Calculated properties

[SevenNet-l3i5 (machine-learned potential)] SnSi7C4Ge4 (P3m1): V/N = 16.2 Å³ per atom
[DFT (PBE)] Ti3Co3Ge2Si (P-6), at 4 GPa: calculated bandgap energy = 0.00 eV
[CHGNet 0.3.0 (machine-learned potential)] ordered Si0.5Ge0.5 (P21/m), -1.2% biaxial strain parallel to (001): strain energy = 1.378 meV/atom, avg. in-plane stress (+ = tension) = -0.880 GPa
[PET-MAD-S 1.6 (machine-learned potential)] ordered Si0.5Ge2.5N4 (I-4), -0.75% biaxial strain parallel to (001): V/N = 10.9 Å³ per atom
[DFT (PBE)] Ca2PbSnO6 (Pmm2): E_f = -1.86 eV per atom
[SevenNet-0+D3(BJ) (machine-learned potential)] Hf2ZrS6 (P-3m1), +1.5% uniaxial deformation along [1-100]: strain energy = 1.676 meV/atom, stress along the uniaxial loading direction (positive for tension) = 1.669 GPa
[r2SCAN meta-GGA] Mg2SnSe3 (Immm) (remark: doubtful): ε(0) = 66.0
[PET-OMat-S (machine-learned potential)] VNbC2 (Imma): V/N = 10.3 Å³ per atom
[SevenNet-0 (machine-learned potential)] BaLaFe2O6 (Fm-3m): V/N = 12.6 Å³ per atom
[SevenNet-0 (machine-learned potential)] Sn2InNbO6 (Amm2): V/N = 15.5 Å³ per atom
[r2SCAN meta-GGA] Sc2InN3 (P-3m1): m_e* = 0.54 m_e
[PET-MAD-S 1.6+D3(BJ) (machine-learned potential)] Rb4TiPtCl12 (P-3m1): E_f = -1.84 eV per atom
[PET-OMat-S (machine-learned potential)] Ba2CoWO6 (Fm-3m), -0.75% biaxial strain in the (001) plane: strain energy = 0.661 meV/atom, avg. in-plane stress (+ = tension) = -1.002 GPa
[DFT (PBE)] CrNiAs (P-62m): V/N = 13.5 Å³ per atom; vs measured: volume 13.09 Å³/atom (diffraction)
[PBE+D3(BJ)] Ta2WMoSe8 (P3m1), -3% biaxial strain in the (0001) plane: out-of-plane strain ε_⊥ for the (0001) orientation = 0.939 %
[r2SCAN meta-GGA] In2GaAl2As5 (R3m): V/N = 25.0 Å³ per atom